Calculated properties

- NiGaSb (R-3m): r2SCAN V/N 17.9 Å3/atom
- Rh2CdSe4 (#227), H in an interstitial position: r2SCAN, against HSE06's band edges donor ionization energy 0.41 eV, acceptor level of interstitial hydrogen above the valence-band maximum 1.11 eV, deepest defect level measured from the nearest band edge 0.41 eV
- BN: monolayer hexagonal BN with 1 C, 1 N and 1 H added, structure 2cfa7b: r2SCAN energy change from the start -0.63 eV
- AlLi2ON (#186): r2SCAN self-trapping energy EST of a hole 0.43 eV, position of the hole polaron level relative to the valence band edge 1.46 eV
- AlGaTe5 (#82): r2SCAN+rVV10 computed energy gap 1.46 eV
- chalcopyrite LiGaTe2 (I-42d): r2SCAN+rVV10 computed energy gap 2.02 eV [lab value: band gap = 2.31 eV (chalcopyrite)]
- NiPt2B2 (R-3m), (10-11) surface, no spin: PBE specific surface energy 0.91 J m⁻²
- perovskite PbCaO3: r2SCAN mass density 7.17 g/cm³, energy relative to competing phases 17 meV atom⁻¹, atomisation energy per atom 4.63 eV atom⁻¹
- NbSBr (#119): r2SCAN mass density 4.93 g/cm³, energy relative to competing phases 32 meV atom⁻¹
- TiN-gated GaN with a 10-monolayer nitride barrier (layer sequence 8×Al, 2×Ga) and In in channel monolayer 7 at strain ε = −1%: our DFT code (PBE) (remark: planes in order from the GaN) sheet electron density 17.1 10¹²/cm², average barrier height 1.73 eV, minimum intralayer buckling δ_min of the nitride planes 0.59 Å, depth of the 2DEG in the channel 14.5 Å, intersubband energy separation ΔE 0.619 eV
- TiAs2O7 (#5): r2SCAN V/N 12.7 Å3/atom [lab value: TiAs2O7 (C2/c): volume = 12.46 Å³/atom (298 K, diffraction)]
- Mg2CuO2F (#166): r2SCAN formation energy per atom -2.45 eV atom⁻¹
- NiS2 (#15): r2SCAN+rVV10 magnetization M 0.00 Bohr magnetons per atom
- TiSr2GeO6 (#225): r2SCAN mass density 5.69 g/cm³, atomisation energy per atom 5.90 eV atom⁻¹
- Al2TeSe (#164): HSE06+D3 computed energy gap 1.48 eV
- Cu3BrCl2 (#44): HSE06 computed energy gap 2.34 eV
- SnTl2Cl4F2 (#12): r2SCAN+rVV10 formation energy per atom -1.68 eV atom⁻¹
- MgAc2SiAs (111) (#129): r2SCAN WF 3.13 eV
- Pt3P2 (#72): r2SCAN V/N 15.5 Å3/atom
- CuBr with a CuI content of 10% and sodium doping of 10^16.5 cm⁻³, for a growth temperature of 350 °C and an anion share of 0.81: VASP (PBEsol with hybrid band edges) log10 p (cm^-3) 16.50, log₁₀(compensating charge density/cm⁻³) 19.6, decimal logarithm of the solubility in atoms per cubic centimetre 18.77, solute supersaturation Δμ -0.281 eV
- Ni4ZrCa (#216): r2SCAN computed energy gap 0.00 eV
- PdRhGe2 (#14): r2SCAN computed energy gap 0.00 eV
- Al3BPN3 (P3m1), (10-10) surface: r2SCAN (remark: may be polar) specific surface energy 2.42 J m⁻²
- alpha-LiNH2 (#82): HSE06 computed minimum direct band gap 5.08 eV
- AgTe3I (Pmna): r2SCAN+rVV10 magnetization M 0.00 Bohr magnetons per atom
- SnTi2PbO6 (#99): r2SCAN+rVV10 V/N 12.9 Å3/atom
- MgY2Te4 (#227): r2SCAN+rVV10 computed energy gap 1.01 eV
- Ca4AsCl5 (#71): r2SCAN+rVV10 formation energy per atom -2.46 eV atom⁻¹
- orthorhombic SmF3: r2SCAN average surface energy of the equilibrium crystal shape 0.75 J m⁻², area fraction of the dominant facet family in the Wulff shape 39 %, particle flatness (Wulff model) 1.05, elongation of the equilibrium crystal shape 1.04, sphericity Ψ of the equilibrium particle shape 0.90, formation energy ΔEf for a 5 nm crystallite -4.411 eV atom⁻¹
- aluminum-doped 4H-SiC with a doping concentration of 10^20.1 cm⁻³, grown at 2200 °C and anion share 1: our DFT code (r2SCAN) (remark: in holes, at the solubility limit) log₁₀(doping limit/cm⁻³) 20.65
- PtIrSi3 (#164): r2SCAN V/N 15.5 Å3/atom
- orthorhombic TaNaO3 (#62): DD-r2SCANH with spin-orbit coupling DD-r2SCANH minimum direct gap minus fundamental gap 0.00 eV